Calculated properties

When ordered Ge₀.₃Si₀.₇ (No. 160) (+1.5% biaxial strain in the (0001) plane) is calculated with DFT-PBEsol, the min. optical phonon freq. at Γ (imag. as negative) is 60.74 cm-1.
We ran PET-OMat-S (machine-learned potential) on ordered InP₀.₆Sb₀.₄ (No. 119) and found that its bulk elastic modulus is 47 GPa.
We ran rVV10 on PtTiS₃Se (No. 156) (-0.8% biaxial strain in the (0001) plane) (remark: without LO-TO splitting) and found that its ω_max(Γ) is 335 cm-1.
When Au₃Ta (No. 194) is calculated with DFT-PBEsol, the volume is 17 Å^3/atom.
We ran DFT (r2SCAN) on FeTi₄ (No. 87) (at 12 GPa) and found that its min. optical phonon freq. at Γ (imag. as negative) is 102.5 cm-1.
When ordered GaP₀.₃₇₅As₀.₅Sb₀.₁₂₅ (No. 6) is calculated with PET-OMat-S+D3(BJ) (machine-learned potential), the VRH shear modulus G is 40.23 GPa, the Young's modulus (Voigt–Reuss–Hill average) is 100.6 GPa, the isotropic Poisson ratio (VRH) is 0.251, the Vickers hardness (empirical model) is 6.074 GPa, the longitudinal acoustic velocity (polycrystalline average) is 4.951 km/s and the transverse acoustic velocity vT in polycrystalline form is 2.855 km/s.
When ordered Hf₀.₅Ti₀.₅Ru (No. 225) is calculated with DFT (LDA), the theoretical Eg is 0.0 eV.
We ran PET-OMat-S (machine-learned potential) on GaPdRuTi (No. 119) and found that its min. optical phonon freq. at Γ (imag. as negative) is 132.4 cm-1.
When AlGaCdSeS₂Te (No. 1) is calculated with hybrid DFT (HSE06), the electron effective mass is 0.21 m_e.
When MoNb (No. 74) is calculated with optPBE-vdW, the theoretical Eg is 0.0 eV.
We ran DFT (r2SCAN) on InNb₅ (No. 123) (+1.2% biaxial strain in the (001) plane) and found that its lattice parameter a is 3.457 angstrom, its cell parameter along the c axis is 9.444 angstrom, its ρ is 8.522 g/cc, its mean nearest-neighbour distance is 2.875 angstrom, its shortest bond length from In to its first coordination sphere is 2.960 angstrom and its longest In bond length in the first coordination shell is 3.457 angstrom.
When NiLaCa₂Sr (No. 123) is calculated with DFT (r2SCAN), the volume is 36 Å^3/atom.
When spinel Ga₂ZnO₄ (No. 227) is calculated with PET-OMat-S (machine-learned potential), the average lattice thermal conductivity at 300 K is 18.51 W/m-K and the average lattice thermal conductivity of the isotopically pure crystal at 300 K is 18.79 W/m-K. Experiment gives Ga2ZnO4 (Fd-3m) a thermal conductivity of 22.1 W/(m K) (single crystal, 295 K, laser flash diffusivity).
We ran EAM (force field) on CoCuAg8 (Cmmm) (remark: not the ground state) and found that its volume is 16 Å^3/atom.
When ordered Zn₀.₅Cd₀.₅S₀.₂₅Te₀.₇₅ (No. 5) is calculated with PBEsol+D3, the E_form is -0.4 eV per atom.
When TiSnTe (P4/nmm) is calculated with PET-OMat-S (machine-learned potential), the C44 is 40.40 GPa, the isotropic Poisson ratio (VRH) is 0.270, the longitudinal acoustic velocity (polycrystalline average) is 4.299 km/s, the transverse acoustic velocity vT in polycrystalline form is 2.413 km/s and the Debye temperature from elastic wave velocities is 281.7 K.
When Ni₂PtRu₃ (No. 156) is calculated with DFT (r2SCAN) (remark: without LO-TO splitting), the ω_max(Γ) is 274 cm-1.
We ran hybrid DFT (HSE06) on MgSrBa₂ (No. 216) and found that its E_form is 0.1 eV per atom.
When NaK₃SiCN₄ (No. 8) is calculated with DFT-PBEsol, the E_form is -0.3 eV per atom.
We ran DFT (LDA) on SrRbH₂F (No. 123) (on the lattice of RbCaH2F) and found that its min. optical phonon freq. at Γ (imag. as negative) is -362.8 cm-1.
When ordered Na₀.₅Li₀.₅BeSb (No. 164) (+2.4% uniaxial strain along [11-20]) is calculated with DFT (r2SCAN), the volume is 20 Å^3/atom.
We ran DFT (r2SCAN) on Ir₂LaB₂N (No. 139) (+1.6% uniaxial strain along [001]) and found that its mean transverse strain ε_trans is -0.518 %.
We ran WC on Al₅GaN₅P (No. 156) (+2% biaxial strain in the (0001) plane) and found that its average DOS within approximately ±0.4 eV of the Fermi level is 0.067 states/eV per atom.
When Zn₃Be₂S₄Te (No. 160) is calculated with DFT-PBEsol, the volume is 19 Å^3/atom.